Crystal  Symmetry  Case  Theory  Average volume per atom [Å³/atom]  observed
Bi3Cs3SSe3Te2  Cm, No. 8  -  r2SCAN+rVV10  35  -
AsB3N2  I-4m2, No. 119  +2.25% [110] uniaxial strain  SCAN  8  -
HgMgTe2  P-4m2, No. 115  -  PET-OMat-S+D3(BJ) (machine-learned potential)  34  -
MgO2Zn  P-3m1, No. 164  under an applied pressure of 20 GPa  DFT (r2SCAN)  9  -
hcp Ni  P63/mmc  -  r2SCAN+rVV10  10  Ni (Fm-3m): volume 10.94 Å³/atom (293 K, diffraction)
MgS3Se3Zn5  P3m1, No. 156  -  PET-OMat-S (machine-learned potential)  22  -
GeSe2  I41/amd  -  AM05  21  -
Mo3Cr  Pm-3n  -  LAK  15  -